{"formula": "AsIn₅NP₃", "sg": "Imm2", "xc": "r2SCAN", "E_f [eV per atom]": -0.23}
{"formula": "SSeV", "sg": "P6̄m2", "case": "spins ferromagnetic", "xc": "WC", "net spin moment [Bohr magnetons per atom]": 0.23}
{"formula": "MoSeTe", "case": "two-dimensional structure", "xc": "PBEsol", "calculated minimum direct energy gap [eV]": 1.281}
{"formula": "AlAsInSb", "sg": "Pmm2", "case": "on the lattice of AlInPSb", "xc": "PBE", "minimum optical phonon frequency ω_min at the Γ point (imaginary modes negative) [1/cm]": 50.13}
{"formula": "GaAl2N3", "sg": "Cm", "observed": "GaAl2N3 (alloy, P63mc): band gap = 4.87 eV (film, optical transmittance and reflectance)", "xc": "MS2", "calculated VBM–CBM gap [eV]": 3.32}
{"formula": "OSn", "case": "two-dimensional structure", "xc": "PBE+D3", "IP [eV]": 5.28}
{"formula": "Cl₄Cr₄OSe₃", "sg": "Pmm2", "xc": "HSEsol", "highest spin magnetic moment among all atomic sites [μB]": 3.196}
{"formula": "Bi2O2Te", "sg": "R3m", "xc": "rev-vdW-DF2", "E_f [eV per atom]": -0.75}
{"formula": "BaHfO₆SrTi", "sg": "Pmmm", "case": "+1.5% uniaxial strain along [001]", "xc": "PBEsol", "remark": "doubtful", "harmonic average of the effective mass of holes over crystal directions [mₑ]": 1.241}
{"formula": "N₃Nb₂Zr", "sg": "P2/m", "xc": "PET-MAD-S 1.6 (machine-learned potential)", "volume per atom [Å³ per atom]": 11.3}
{"formula": "AlInN₂", "sg": "R3̄m", "xc": "PBE", "remark": "doubtful: it includes the strain energy of another functional's geometry", "E_f [eV per atom]": -0.32}
{"formula": "Mg", "sg": "R3̄m", "observed": "Mg (A3, P63/mmc): Poisson's ratio = 0.291 (298 K); Mg (P63/mmc): longitudinal speed of sound = 5800 m/s (typical value), transverse speed of sound = 3.08 km/s, Debye temperature = 330 K (average value)", "xc": "MEAM (force field)", "elastic stiffness coefficient c44 [GPa]": 16.75, "ν (Hill average)": 0.283, "aggregate compressional wave velocity VP [km s⁻¹]": 5.965, "speed of sound (shear waves, polycrystal) [km s⁻¹]": 3.281, "Debye temperature (elastic) [K]": 381.9}
{"formula": "calcite CCaO₃", "sg": "R3̄c", "case": "at 2 GPa", "xc": "PW91", "calculated minimum direct energy gap [eV]": 5.193}
{"formula": "Al₅GaP₆", "sg": "Cm", "xc": "HSE06@PBE", "calculated VBM–CBM gap [eV]": 2.30}
{"formula": "GeO₄Si", "sg": "Cmmm", "xc": "rigid-ion Morse (force field)", "remark": "without LO-TO splitting", "highest phonon wavenumber at q = 0 (without LO–TO splitting) [1/cm]": 1003}
{"formula": "LaNbO4", "sg": "I41/a", "case": "-1.5% biaxial strain in the (001) plane", "xc": "PBEsol", "energy relative to the unstrained structure [meV per atom]": 5.199, "avg. in-plane stress (+ = tension) [GPa]": -3.964}
{"formula": "AlLaO₃", "sg": "P3̄m1", "observed": "AlLaO3 (Pm-3m): volume = 11.11 Å³/atom (diffraction)", "xc": "PBEsol", "volume per atom [Å³ per atom]": 12.5}
{"formula": "BaKNbO₆Ti", "sg": "F4̄3m", "xc": "MACE-MPA-0 (machine-learned potential)", "volume per atom [Å³ per atom]": 13.2}
{"formula": "O₅TiW", "sg": "Amm2", "case": "+3% biaxial strain in the (010) plane", "xc": "PBE", "remark": "doubtful: the cell's symmetry or starting geometry may have kept it from a lower structure", "D(E) averaged from about 0.2 eV below to about 0.2 eV above EF [states/eV per atom]": 0.092}
{"formula": "GaN", "case": "-0.5% biaxial strain in the (0001) plane", "observed": "unstrained GaN (P63mc): volume = 11.52 Å³/atom (diffraction)", "xc": "r2SCAN", "volume per atom [Å³ per atom]": 11.6}
{"formula": "GeSiTiZr", "sg": "Pm", "case": "-0.8% uniaxial strain along [010]", "xc": "PBEsol", "unit-cell parameter a [Å]": 5.207, "b lattice parameter [Å]": 3.695, "unit cell dimension c [Å]": 13.66, "ρ [g/cm³]": 6.063, "nearest-neighbor distance averaged over all atoms [Å]": 2.556, "distance from titanium to the closest atom in its first coordination shell [Å]": 2.571}
{"formula": "In₂SSe", "sg": "P3̄m1", "xc": "HSE06@PBE", "calculated minimum direct energy gap [eV]": 1.266}
{"formula": "NaCl-type BrRb", "case": "+3% biaxial strain in the (110) plane", "observed": "unstrained BrRb (Fm-3m): electronic permittivity = 2.34 (298 K), refractive index = 1.553 (single crystal, at 589 nm, 298 K)", "xc": "PBEsol", "minimum optical phonon frequency ω_min at the Γ point (imaginary modes negative) [1/cm]": 67.01, "average high-frequency dielectric constant": 2.561, "polarization-averaged long-wavelength refractive index": 1.600}
{"formula": "Au₂In₅Sb₇", "sg": "R3m", "xc": "PBE", "D(E) averaged from about 0.4 eV below to about 0.4 eV above EF [states/eV per atom]": 0.334}
{"formula": "CdI2-type Te₂Ti", "xc": "MACE-MPA-0 (machine-learned potential)", "remark": "without LO-TO splitting", "highest phonon wavenumber at q = 0 (without LO–TO splitting) [1/cm]": 243}
{"formula": "PbS₅Sn₄", "sg": "I4/mmm", "xc": "PBEsol", "elastic stiffness coefficient c44 [GPa]": 17.17, "ν (Hill average)": 0.278, "aggregate compressional wave velocity VP [km s⁻¹]": 4.222, "speed of sound (shear waves, polycrystal) [km s⁻¹]": 2.339, "Debye temperature (elastic) [K]": 268.8}
{"formula": "purple plague (Al₂Au)", "xc": "r2SCAN", "minimum optical phonon frequency ω_min at the Γ point (imaginary modes negative) [1/cm]": 230.4}
{"formula": "TaB2", "sg": "P63/mmc", "observed": "TaB2 (P6/mmm): volume = 8.93 Å³/atom (diffraction)", "xc": "PBE", "volume per atom [Å³ per atom]": 9.8}
{"formula": "GaSiV₆", "sg": "Pm3̄", "case": "+3% biaxial strain in the (001) plane, other dimensions held", "xc": "PBE", "net spin moment [Bohr magnetons per atom]": 0.00}
{"formula": "NbS₃TeTi", "sg": "P3m1", "xc": "PBE+D3(BJ)", "ρ [g/cm³]": 5.045, "nearest-neighbor distance averaged over all atoms [Å]": 2.496, "unit-cell parameter a [Å]": 3.366, "unit cell dimension c [Å]": 12.23, "mean bond length between the Nb site and its 6 nearest neighbours [Å]": 2.478}
{"formula": "MgO₂Zn", "sg": "Cm", "xc": "PBE+D3", "E_f [eV per atom]": -2.01}
{"formula": "Pb₂SSe", "sg": "R3̄m", "xc": "PET-OMat-S (machine-learned potential)", "Voigt–Reuss–Hill shear modulus [GPa]": 24.32, "polycrystalline Young's modulus (Hill) [GPa]": 62.45, "elastic stiffness coefficient c11 [GPa]": 79.47, "elastic stiffness coefficient c12 [GPa]": 27.16, "elastic stiffness coefficient c13 [GPa]": 38.28, "elastic stiffness coefficient c33 [GPa]": 66.81}